Simulation summary

Formula; Symmetry; System; measured; Method; Volume [Å³ per atom]
CoFeN2; P-4m2; -; -; DFT-PBEsol; 9.2
Al1 B5 N6; Amm2; under 1 GPa; -; rev-vdW-DF2; 9.3
Bi2 Ca1 Pd4 Zr1; R3̄m; under 8 GPa; -; DFT-PBEsol; 18.3
Au1 Cl3 In2; P3̄m1; -; -; DFT-r2SCAN; 27.8
Br1 In2 P1; Ima2; -; -; PET-MAD-S 1.6 (machine-learned potential); 28.4
YScAlInN4; Cm; +1.2% uniaxial strain along [001]; -; PET-MAD-S 1.6 (machine-learned potential); 12.1
Ba3 Pb2; P4₃2₁2; -; -; PBE+D3(BJ); 42.0
ordered Sn₀.₅Si₀.₅; Pmma; -; -; PET-MAD-S 1.6 (machine-learned potential); 27.0
Ga1 In1 Te3; C2/m; -; -; DFT-PBEsol; 30.5
Co3Ni; P2/m; +0.5% uniaxial strain along [001]; -; MACE-MPA-0 (machine-learned potential); 10.9
tungstenite (WS₂); P6₃/mmc; -; volume 17.68 Å³/atom (diffraction); GFN1-xTB (tight binding); 17.1
La1 Ni2 Zn1; P6₃/mmc; -1.5% (101̄0) biaxial strain; -; DFT-PBE; 16.4